[r2SCAN meta-GGA] strontium gallium tin hydride (SrGaSnH) (P3m1), biaxially strained by +1.6% in the (0001) plane: strain energy E_s = 4.358 meV/atom, half-trace of the in-plane stress tensor (compression negative) = 1.990 GPa
[MACE-MPA-0 (machine-learned potential)] RuO2 (ruthenium(IV) oxide) (P4_2/mnm): volume per atom = 11 A^3/atom [measured: volume = 10.45 Å³/atom (diffraction)]
[SevenNet-0 (machine-learned potential)] intermetallic TiNi2Zr (Fm-3m) (remark: without LO-TO splitting): highest-frequency Γ mode without LO–TO splitting = 188 cm-1
[DFT (PBEsol)] GaBNP (P3m1): bulk modulus B = 167 GPa
[DFT (PBEsol)] scandium indium nitride (Sc2InN3) (I4/mmm), (001)-plane biaxial strain: +1.5%, cell clamped out of plane: electron effective mass m* = 0.30 m0
[r2SCAN meta-GGA] Y2C (R-3m), -3% biaxial strain in the (0001) plane, other dimensions held: ρ_0λ within the basal plane = 15.25 10⁻¹⁶ Ω m², c-axis resistivity scaling figure of merit (ρ_0λ) = 35.98 10⁻¹⁶ Ω m², strain energy E_s = 26.83 meV/atom, half-trace of the in-plane stress tensor (compression negative) = -6.630 GPa
[DFT-LDA] NaCl-type calcium sulphide, under 2 GPa (remark: without LO-TO splitting): highest-frequency Γ mode without LO–TO splitting = 257 cm-1 [measured: CaS (Fm-3m) at ambient pressure: highest zone-centre phonon = 229 cm⁻¹ (single crystal, infrared reflection)]
[DFT-LDA] gallium aluminum nitride (GaAl3N4) (P-4m2): electron effective mass m* = 0.37 m0
[r2SCAN meta-GGA] rocksaline MgMoN2: calculated minimum direct band gap = 1.810 eV
[DFT-LDA] Heusler HfPd2Al, under 8 GPa: density of states N(E) averaged over approximately E_F ± 0.2 eV = 0.571 states/eV per atom, Fermi-surface average of v_F = 4.627 10⁵ m/s
[DFT (PBE)] strontium aluminum silicide (SrAlSi) (P-6m2): ρ_0λ within the basal plane = 16.43 10⁻¹⁶ Ω m², c-axis resistivity scaling figure of merit (ρ_0λ) = 26.47 10⁻¹⁶ Ω m²
[r2SCAN meta-GGA] WC-type tantalum mononitride (remark: without LO-TO splitting): highest-frequency Γ mode without LO–TO splitting = 548 cm-1